Task: estimate the PET-OMat-S+D3(BJ) (machine-learned potential) result for Rb4SnGe3Sb2Bi2 (space group Cm, no. 8).
Answer: K0 24 GPa

Q: What does MACE-MPA-0+D3(BJ) (machine-learned potential) give for Mg3Al2O6 (space group R3m, no. 160)?
A: The K0 is 159 GPa.

Q: What does PET-OMAD-S (machine-learned potential) give for MgSiPAs (space group I212121, no. 24)?
A: The K0 is 66 GPa.

Task: estimate the MACE-MPA-0 (machine-learned potential) result for NaAgC2 (space group P4/mmm, no. 123).
Answer: K0 36 GPa

Q: What does PET-OMAD-S (machine-learned potential) give for alpha-cristobalite SiO2 (space group P43212)?
A: The K0 is 11 GPa.
Measurements on SiO2 (P43212) find a bulk modulus of 11.5 GPa (single crystal, X-ray diffraction under pressure).

Task: estimate the PET-OMAD-S (machine-learned potential) result for SrCaLa4C2Sn2 (space group I4/mmm, no. 139).
Answer: K0 55 GPa

Task: estimate the HSEsol result for PtPd2Au (space group P4/mmm, no. 123).
Answer: K0 217 GPa

Q: What does SevenNet-l3i5 (machine-learned potential) give for SrBaTi2N4 (space group P4mm, no. 99)?
A: The K0 is 102 GPa.

Q: What does PET-OMat-S (machine-learned potential) give for HfMo2NbN4 (space group Pmm2, no. 25)?
A: The K0 is 306 GPa.

Q: What does HSE06 hybrid DFT give for PdNiSn (space group P4/nmm, no. 129) (remark: doubtful: the cell is unstable against strain in DFT)?
A: The K0 is 145 GPa.

Q: What does PET-OMAD-S (machine-learned potential) give for ordered Mg0.5Hg0.5S (space group R3m, no. 160)?
A: The K0 is 57 GPa.

Task: estimate the PET-OMat-S (machine-learned potential) result for CaYS2 (space group R-3m).
Answer: K0 71 GPa

Q: What does MACE-MPA-0 (machine-learned potential) give for CsRbK2CdAs2 (space group R3m, no. 160)?
A: The K0 is 13 GPa.

Q: What does PET-MAD-S 1.6+D3(BJ) (machine-learned potential) give for Al2BP2As (space group P3m1, no. 156)?
A: The K0 is 95 GPa.

Q: What does DFT (PBEsol) give for TiZn2Al (space group P4/mmm, no. 123)?
A: The K0 is 116 GPa.

Q: What does DFT (PBEsol) give for HfTi3Ga4Sb4 (space group I4mm, no. 107)?
A: The K0 is 100 GPa.

Q: What does HSE06 hybrid DFT give for La3FeSn (space group P4mm, no. 99)?
A: The K0 is 48 GPa.

Task: estimate the PET-MAD-S 1.6 (machine-learned potential) result for KScGeBr3Cl3 (space group P1, no. 1).
Answer: K0 15 GPa

Q: What does SevenNet-0 (machine-learned potential) give for Rb2Li2PtO4 (space group C2/m, no. 12)?
A: The K0 is 69 GPa.

Task: estimate the DFT (PBEsol) result for Pd2CuZn (space group C2/m, no. 12).
Answer: K0 172 GPa

Task: estimate the DFT (PBEsol) result for Ru3HgSiGe (space group I4/mmm, no. 139).
Answer: K0 214 GPa

Task: estimate the DFT (PBEsol) result for ordered W0.5Mo0.5Rh (space group Cmmm, no. 65).
Answer: K0 310 GPa

Task: estimate the MACE-MPA-0 (machine-learned potential) result for Au2HgSiTe4 (space group I-42m).
Answer: K0 42 GPa

Task: estimate the PET-OMat-S+D3(BJ) (machine-learned potential) result for Sc2GeSe4 (space group R-3m, no. 166).
Answer: K0 33 GPa

Task: estimate the PET-OMAD-S (machine-learned potential) result for Mg6ZnO7 (space group I4/mmm, no. 139).
Answer: K0 168 GPa

Task: estimate the HSE06+D3(BJ) result for TaReS3Se (space group P3m1, no. 156).
Answer: K0 64 GPa

Q: What does DFT (PBEsol) give for K4SiGeSb4 (space group I222, no. 23)?
A: The K0 is 18 GPa.

Task: estimate the DFT (PBEsol) result for Al6NP5 (space group P3m1).
Answer: K0 94 GPa

Task: estimate the HSE06 hybrid DFT result for BaNi3Cu2 (space group P6/mmm, no. 191).
Answer: K0 94 GPa

Task: estimate the HSE06 hybrid DFT result for NaPd3B (space group P6/mmm, no. 191).
Answer: K0 116 GPa

Q: What does MACE-MPA-0+D3(BJ) (machine-learned potential) give for CdHgZn2Se4 (space group I-4, no. 82)?
A: The K0 is 54 GPa.

Task: estimate the SevenNet-0 (machine-learned potential) result for LuZnGa2 (space group P4/mmm).
Answer: K0 68 GPa